Computed values

1. RbVSe2 [I-4m2]: OFR2 near-Fermi-level density of states (DOS, window half-width ≈ 0.2 eV) 0.317 states/eV per atom, Fermi-surface average of vF 2.910 10⁵ m/s, spin polarization around the Fermi energy 99.98 %, highest spin moment of any atom 1.956 μ_B
2. ZrS2 [P63mc]: HSE06+D3 lattice parameter a 3.663 angstrom, c-axis lattice parameter 12.09 angstrom, crystallographic density Dx 3.672 g/cm³, ⟨dNN⟩ 2.556 angstrom, shortest bond length from Zr to its first coordination sphere 2.555 angstrom, longest center-to-vertex distance in the Zr coordination polyhedron 2.556 angstrom; vs measured: ZrS2 (hexagonal, P-3m1): density 3.87 g/cm³
3. Ba2GeAl [R3m]: HISS minimum optical phonon frequency ω_min at the Γ point (imaginary modes negative) 63.13 1/cm
4. CaAu2Ge2 [I4/mmm]: r²SCAN volume per atom 20.4 Å3/atom; vs measured: volume 20.08 Å³/atom (diffraction)
5. Ce2O2Te [P-3m1]: DFT-LDA computed VBM–CBM gap 0.00 eV; vs measured: Ce2O2Te (I4/mmm): band gap 2.1 eV (powder, diffuse reflectance)
6. Zr2Ta2SiGe [Imma]: r²SCAN minimum optical phonon frequency ω_min at the Γ point (imaginary modes negative) 63.09 1/cm
7. Pt4Hg [R-3m]: r2SCAN+D3(BJ)-ATM computed VBM–CBM gap 0.00 eV
8. ZrSc [Pmma], 1/1 superlattice: r²SCAN electron-phonon coupling constant λ 0.654, electronic mean free path at T = 300 K 2.276 nm
9. PtCuGa [P63/mmc]: GGA-PBEsol minimum optical phonon frequency ω_min at the Γ point (imaginary modes negative) 19.15 1/cm
10. Cd2AsI [I-42d], under an applied pressure of 2 GPa: HSE computed minimum direct band gap 1.560 eV
11. NaLa2TaO6 [P21/c]: HSE (remark: without LO-TO splitting) highest phonon wavenumber at q = 0 (without LO–TO splitting) 750 1/cm
12. Lu2AgSn [Fm-3m]: HSEsol near-Fermi-level density of states (DOS, window half-width ≈ 0.2 eV) 0.618 states/eV per atom, Fermi-surface average of vF 4.713 10⁵ m/s
13. Sc4Ru3In [P4/mmm]: PET-OMat-S (machine-learned potential) E_f -0.52 eV atom⁻¹
14. ZnAgCu [P3m1]: GGA-PBEsol volume per atom 14.0 Å3/atom
15. ordered Mg0.25Zn0.75Te [P-43m], -3% isotropic strain within the (110) plane: r²SCAN crystallographic density Dx 5.266 g/cm³, ⟨dNN⟩ 2.631 angstrom, shortest bond length from Mg to its first coordination sphere 2.722 angstrom, longest center-to-vertex distance in the Mg coordination polyhedron 2.742 angstrom, εzz (z normal to the (110) plane) 2.542 %
16. CaMnCr4Se8 [F-43m], +0.5% uniaxial deformation along [111]: PET-OMat-S (machine-learned potential) strain energy per atom 0.124 meV per atom, σ_uniaxial (tensile > 0) 0.308 GPa